Calculated properties

| crystal | space group | case | theory | result | experiment |
|---|---|---|---|---|---|
| Lu2AgGa | P4/mmm | at 6 GPa | DFT (PBE) | mean atomic volume 20.6 A^3/atom | - |
| HfVSe4 | Pc, No. 7 | - | DFT (PBEsol) | min. Se–1NN distance 2.367 Å; distance from Se to its farthest first-shell neighbor 2.855 Å | - |
| In3GaP4 | Amm2 | +3.38% shear strain between [100] and [010] | DFT (r2SCAN) | strain energy per atom 2.213 meV per atom; shearing stress (τ) 0.866 GPa | - |
| In3Ag5O4 | C2/m, No. 12 | in the In3Na5O4 lattice | TPSS | density of states within about 0.4 eV of the Fermi energy 0.263 states/eV per atom | - |
| CoFe | Cmmm, No. 65 | uniaxially strained by -1% along [001] | PET-OMat-S (machine-learned potential) | mean atomic volume 11.3 A^3/atom | unstrained CoFe (Pm-3m): volume 11.66 Å³/atom (diffraction) |
| lithium metaniobate (LiNbO3) | C2/m, No. 12 | at 12 gigapascals | HSE06@PBE | calculated Eg^dir 4.998 eV | LiNbO3 (R3c) at ambient pressure: smallest direct gap 4.0 eV (single crystal, 298 K, direct transition) |
| Ge3Si | P3m1, No. 156 | uniaxially strained by -0.5% along [0001] | GFN1-xTB (tight binding) | mean atomic volume 23.7 A^3/atom | - |
| willemite-II Si3N4 | I-43d | +1% uniaxial strain along [111] | PET-OMAD-S (machine-learned potential) | strain energy per atom 1.423 meV per atom; uniaxial stress (tension positive) 4.749 GPa | - |